Computed values

| Formula | Space group | System | Theory | Remark | Result | experiment |
|---|---|---|---|---|---|---|
| lanthanum palladium germanide LaPdGe | Imm2 | - | a learned potential, at 300 K with vibrations, on a structure that the potential relaxed and DFT didn't | - | volume at 300 K from a machine-learned potential including vibrational effects 21.54 Å3/atom | - |
| intermetallic PtZnSn | R-3m | - | r²SCAN+rVV10 | - | average volume per atom 19.4 Å3/atom | - |
| TaSe2Br2 | C2/m | - | DFT (r2SCAN) | - | electron band mass 0.58 m_e | - |
| cesium niobium tungsten nitride CsNbWN4 | P6_3 | - | DFT (r2SCAN) | - | density 5.15 g/cc; energy relative to competing phases -21 meV/atom; E_coh per atom 5.70 eV per atom | - |
| Rb2SiTe4 | C2/m | - | r²SCAN+rVV10 | - | calculated minimum direct band gap 1.43 eV | - |
| CsRaF3 | R3c | - | hybrid DFT (HSE06) | - | calculated minimum direct band gap 7.02 eV | - |
| lutetium iron nitride Lu2FeN3 | Immm | - | DFT (r2SCAN) | - | electron density-of-states effective mass 0.94 m_e; minimum directional electron effective mass 0.26 m_e; effective electron mass mn* in the direction of largest mass 0.89 m_e; interband spacing to the next-higher band at the electron band edge 0.77 eV; density of states effective mass of holes mdh 1.22 m_e; hole effective mass in the lightest direction 0.61 m_e | - |
| TlAgCdSe2 | P63mc | - | r²SCAN+rVV10 | - | average volume per atom 26.6 Å3/atom | - |
| Sr3O2(O2) | C2/m | - | DD-r²SCANH with spin-orbit coupling | - | calculated VBM–CBM gap 6.40 eV | - |
| potassium titanium sulfide K2TiS3 | Cmcm | - | hybrid DFT (HSE06) | - | calculated minimum direct band gap 2.10 eV | - |
| calcium yttrium tin carbide CaY2SnC | P4/mmm | - | DFT (r2SCAN) | - | net spin moment 0.00 Bohr magnetons per atom | - |
| RbPo2 | I4/mmm | - | r²SCAN+rVV10 | - | density 6.34 g/cc; E_coh per atom 2.53 eV per atom; D(EF) 0.32 per eV per atom | - |
| lanthanum actinium gallium oxide LaAcGa2O6 | R32 | - | DFT (r2SCAN) | - | electronic part of the relative permittivity (εel) 4.58; wavenumber of the lowest optical phonon at the Γ point -38 1/cm; highest zone-centre vibrational frequency including the LO shift 717 1/cm | - |
| BiP3O9 | P2_1/c | - | DFT (r2SCAN) | without LO-TO splitting | ω_max(Γ) 1317 1/cm | - |
| Ta3MoNi4Si4 | Pm | - | DFT (r2SCAN) | - | average volume per atom 13.1 Å3/atom | - |
| BiBr3 | R-3c | - | r²SCAN+rVV10 | - | electron density-of-states effective mass 1.04 m_e; minimum directional electron effective mass 0.46 m_e; effective electron mass mn* in the direction of largest mass 0.46 m_e; interband spacing to the next-higher band at the electron band edge 0.79 eV; density of states effective mass of holes mdh 0.36 m_e; hole effective mass in the lightest direction 0.37 m_e | - |
| intermetallic LuPt2Al2 | I4/mmm | - | DFT (r2SCAN) | - | net spin moment 0.00 Bohr magnetons per atom | - |
| tetragonal SiS2 | I-42d | - | r²SCAN+rVV10 | - | average volume per atom 21.7 Å3/atom | volume 21.34 Å³/atom (diffraction) |
| intermetallic ThPt2Be2 | I4/mmm | - | PBEsol with the coupling to phonons | - | γ 11.15 mJ/(mol K²) | - |
| LiSbP2Se6 | R-3 | - | evGW0 from r²SCAN | - | lowest direct quasiparticle bandgap at the evGW₀ level 2.47 eV | - |
| intermetallic Sc2TcAg | Fm-3m | - | DFT (r2SCAN) | - | density 6.83 g/cc; energy relative to competing phases 71 meV/atom; E_coh per atom 4.53 eV per atom; D(EF) 0.46 per eV per atom | - |
| yttrium aluminum hydride Y2AlH2 | I4/mmm | - | DFT (r2SCAN) | - | E_f -0.67 eV per atom | - |
| LaHI2 | P6_3/mmc | - | r²SCAN+D4 | - | static relative permittivity 7.4 | - |
| CaPa2N4 | Cmcm | - | r²SCAN, of the electrons alone, at long wavelengths | - | index of refraction (n) 2.797; n_max − n_min 0.087 | - |
| sodium titanium molybdenum oxide Na2TiMoO6 | R3 | - | HSE06, of the electrons alone, at long wavelengths | - | n_max − n_min 0.399; index of refraction (n) 1.937 | - |
| PdPtAl2 | Fm-3m | - | PBEsol with the coupling to phonons | - | γ 4.98 mJ/(mol K²) | - |
| AsPS3 | P1 | - | hybrid DFT (HSE06) | - | calculated VBM–CBM gap 2.27 eV | - |
| cesium uranium oxide Cs2U2O7 | C2/m | temperature: 300 | Boltzmann equation in PET-OMat, on a structure that the potential relaxed and DFT didn't | - | direction-averaged lattice thermal conductivity at 300 K from the phonon BTE with a machine-learning interatomic potential 1.25 W/mK; lattice thermal conductivity along the most conductive direction at 300 K from the Boltzmann transport equation with a machine-learned potential 1.80 W/mK; lattice thermal conductivity along the least conductive direction at 300 K (BTE, machine-learned potential) 0.62 W/mK; ratio of maximum to minimum directional lattice thermal conductivity at 300 K from the Boltzmann transport equation with a machine learning interatomic potential 2.88; directionally averaged lattice thermal conductivity κL of the isotopically pure crystal at 300 K from the phonon BTE with an ML potential 1.26 W/mK; mean ratio of phonon linewidth to phonon frequency at 300 K from the Boltzmann equation with MLIP force constants 4.6 % | - |
| LiMg4BiSb2 | R-3m | - | DFT (r2SCAN) | - | electron band mass 0.28 m_e | - |
| xenotime-type ScAsO4 | - | - | HSE06, on the structure from r²SCAN, of the electrons alone, at long wavelengths | - | n_HSE06 1.891; birefringence Δn calculated with HSE06 0.135 | - |
| potassium oxide K2O | P-62m | - | r²SCAN+rVV10 | - | E_f -1.18 eV per atom | K2O (Fm-3m): formation enthalpy -363.3 kJ/mol, or -1.255 eV/atom (298 K, Kubaschewski thermochemical tables) |
| BaHfV2O8 | P-3m1 | - | a learned potential, harmonic, on a structure that the potential relaxed and DFT didn't | - | frequency of the softest zone-centre optic mode with a machine-learning interatomic potential (negative when imaginary) 27 1/cm; highest Γ-point phonon frequency without LO-TO splitting (machine-learning potential) 995 1/cm; lowest vibrational wavenumber among modes that double the unit cell (machine-learned force field, negative when imaginary) -40 1/cm; largest imaginary phonon frequency from a machine-learning potential (given as negative, 0 if none) -40 1/cm; maximum phonon frequency (machine-learning potential) 1028 1/cm | - |